| Formula | Symmetry | Case | experiment | Method | Remark | Result |
|---|---|---|---|---|---|---|
| AlP | - | (110) film, approx. thickness 10 Å, As instead of the outermost P | - | DFT-PBEsol | - | mean distance to the nearest neighbour 2.362 Å; height between the outermost atoms 8.410 Å; distance from a replaced site to the nearest atom of the rest of the film 2.397 Å |
| PtCuSn2 | No. 164 | - | - | DFT-PBEsol | - | volume 19 Å³/atom |
| Y2ScInAl8N12 | No. 8 | - | - | DFT (LDA) | doubtful: it includes the strain energy of another functional's geometry | energy of mixing from YScAl4N6 and YInAl4N6 in the Cm structure -1.696 meV/atom |
| SrGe2 | No. 164 | (11-20) slab, slab thickness = 10.5 Å | - | PET-OMat-S (machine-learned potential) | - | surface energy 0.6 J/m2 |
| orthorhombic YNiO3 perovskite | - | neutral oxygen-site vacancy (5-fold site), 40-atom host supercell | - | DFT-PBE | - | largest spin moment on one atom 0.999 μB |
| ZnS | No. 44 | - | ZnS (8-layer polytype, P63mc): volume = 19.71 Å³/atom (diffraction) | Stillinger-Weber (force field) | - | volume 20 Å³/atom |
| Zn6SeTe5 | No. 5 | (100) slab, slab thickness = 19.1 Å | - | PW91 | - | ionization potential 5.2 eV |
| CrPS4 | No. 12 | sheet, 1 layer thick | - | rev-vdW-DF2 | - | electron affinity 5.2 eV |
| CSi3 | No. 160 | (11-20) slab, slab thickness = 5.1 Å | - | DFT-PBE | - | mean distance to the nearest neighbour 1.990 Å; distance between the film's outermost nuclei 4.556 Å; shortest distance between two atoms 1.817 Å |
| WP | P-6m2 | S substituting for P, 12.5% S | - | vdW-DF-C09 | - | density of states within about 0.4 eV of the Fermi level 0.382 states/eV per atom |
| Sn4S5Te2Se | Cm | - | - | DFT-PBEsol | - | density of states within about 0.4 eV of the Fermi level 0.187 states/eV per atom |
| GaAlO3 | No. 148 | neutral antisite aluminum on the gallium sublattice, 40-atom cell, chemical potentials of the pure elements | - | DFT-PBE | doubtful: it includes the strain energy of another functional's geometry | formation energy -3.1 eV |